First-principles data

According to rigid-ion Morse (force field), MnTiO3 in R3c has a mean atomic volume of 11 Å3/atom. In the lab, MnTiO3 (R-3) shows a volume of 10.89 Å³/atom (diffraction).
According to PET-MAD-S 1.6+D3(BJ) (machine-learned potential), gamma-GaSe in R3m (+2% biaxial strain in the (0001) plane) has a mean atomic volume of 25 Å3/atom. Experiment gives unstrained GaSe (P63/mmc) a volume of 24.24 Å³/atom (diffraction).
According to PBEsol, Ba2ZnSb2 in Ibam has a mean atomic volume of 35 Å3/atom. Experiment gives Ba2ZnSb2 (Ibam) a volume of 35.37 Å³/atom (200 K, diffraction).
At the PBE level, Ag6ZnAl in P4/mmm shows a mean atomic volume of 17 Å3/atom.
According to r2SCAN+D3(BJ), Zn in R-3m has a mean atomic volume of 14 Å3/atom. In experiments on Zn (P63/mmc), the volume is 15.21 Å³/atom (diffraction).
According to rSCAN, rhombohedral GeSe (+2% biaxial strain in the (0001) plane) (remark: doubtful: it relaxed to a cell whose proportions differ from the given one's by over 8%) has a mean atomic volume of 24 Å3/atom. Measurements on unstrained GeSe (Pnma) find a volume of 22.91 Å³/atom (diffraction).
At the PBE+D3(BJ) level, HgPbSeTe in R3m shows a mean atomic volume of 38 Å3/atom.
According to PBE, L10 PtZn (-0.5% biaxial strain in the (001) plane) has a mean atomic volume of 15 Å3/atom. As measured, unstrained PtZn (P4/mmm) has a volume of 14.40 Å³/atom (diffraction).
At the r²SCAN level, InGaPSb in Pmm2 (-1% biaxial strain in the (001) plane) shows a mean atomic volume of 27 Å3/atom.
At the PBEsol level, InAl2As2Sb in Imm2 shows a mean atomic volume of 27 Å3/atom.
According to rigid-ion Morse (force field), Ba2ZrTiO6 in Pmm2 (at 2 GPa) (remark: doubtful) has a mean atomic volume of 14 Å3/atom.
At the LDA level, Sr2ZrNbO6 in P4/mmm shows a mean atomic volume of 13 Å3/atom.